We ran LDA on C10H6B2F4N4 (C2/m, no. 12) (at 4 GPa) and found that its conduction-band effective mass is 3.56 m_e. When D1a WNi4 (-1.5% biaxial strain in the (110) plane) is calculated with PBEsol, the computed band-gap energy is 0.00 eV. We ran PBEsol on a free-standing 2D crystal of AsSbSeTe2 (remark: doubtful) and found that its E_vac − E_CBM is 4.80 eV. We ran HSE06 on C14H26PdO6 (P-1, no. 2) (remark: doubtful) and found that its direction-averaged hole mass m_h (harmonic mean) is 6.375 m_e. We ran LDA on CH4N2Se (Pmc21, no. 26) and found that its volume per atom is 10.8 Å3/atom. When AuC6F5 (Cmcm) is calculated with DD-r2SCANH, the computed E_g (direct) is 5.016 eV. When Sr2NiO4 (Fd-3m) is calculated with PBEsol+SOC, the magnetic moment is 0.57 μ_B/atom. When Fe5BGe2 (I4/mcm, no. 140) is calculated with PBEsol, the magnetic moment is 1.16 μ_B/atom. When CaBi2TiO6 (R3, no. 146) is calculated with PBEsol, the E_form is -2.24 eV atom⁻¹. When PbZn5S6 (P3m1, no. 156) is calculated with r2SCAN+D3(BJ), the direction-averaged hole mass m_h (harmonic mean) is 0.567 m_e. We ran HSE06 on monoclinic Cu2SiS3 and found that its computed band-gap energy is 2.52 eV. In the lab, Cu2SiS3 (Cc) shows a band gap of 2.56 eV (powder). When Ti5Te4 (I4/m, no. 87) (+0.8% biaxial strain in the (100) plane) is calculated with PBEsol, the computed band-gap energy is 0.00 eV. When TiPdNiAl (P-6m2, no. 187) is calculated with TM, the volume per atom is 14.3 Å3/atom. We ran PBEsol on Fe6Cu3PdNi2 (P4/mmm) (-1.5% biaxial strain in the (001) plane) and found that its lattice parameter a is 2.490 Å, its unit-cell edge length c is 21.95 Å, its D_calc is 9.143 g/cm^3, its mean nearest-neighbour distance is 2.484 Å, its distance from nickel to the closest atom in its first coordination shell is 2.479 Å and its largest Ni–ligand distance in the first coordination shell is 2.490 Å. We ran PBEsol on RuIr3 (Pm-3m) and found that its density of states within about 0.2 eV of the Fermi energy is 0.940 states/eV per atom and its average band velocity magnitude at E_F is 6.663 10⁵ m/s. We ran r2SCAN+D3(BJ) on NbNO2F6 (C2/m, no. 12) (remark: doubtful) and found that its computed band-gap energy is 4.21 eV. When ScTiRh2 (P4/mmm, no. 123) is calculated with PBEsol, the E_form is -0.86 eV atom⁻¹. We ran TASK on NaBaTiBiO6 (F-43m, no. 216) and found that its computed E_g (direct) is 1.695 eV. When Ni3GaC (Pm-3m, no. 221) is calculated with r²SCAN, the volume per atom is 10.5 Å3/atom. We ran PBEsol on ordered In0.6Al0.4P0.6Sb0.4 (Imm2, no. 44) (-0.5% uniaxial strain along [100]) and found that its conduction-band effective mass is 0.07 m_e. We ran r²SCAN on ordered KTa0.5Nb0.5O3 (Fm-3m, no. 225) and found that its D_calc is 5.842 g/cm^3, its mean nearest-neighbour distance is 2.161 Å, its lattice parameter a is 7.987 Å and its shortest distance between niobium and a neighbouring atom is 1.998 Å. We ran mBEEF on WV2S4Se2 (P-6m2, no. 187) (on the lattice of WTa2S4Se2) and found that its magnetic moment is 0.23 μ_B/atom. We ran WC on Ca2AlTaO6 (Fm-3m, no. 225) (on the lattice of Sr2AlTaO6) (remark: doubtful) and found that its direction-averaged hole mass m_h (harmonic mean) is 1.164 m_e. We ran HSE06 on Ca2AgCuS2F2 (P-4m2, no. 115) and found that its computed E_g (direct) is 2.489 eV and its median energy of optical excitations is 7.246 eV.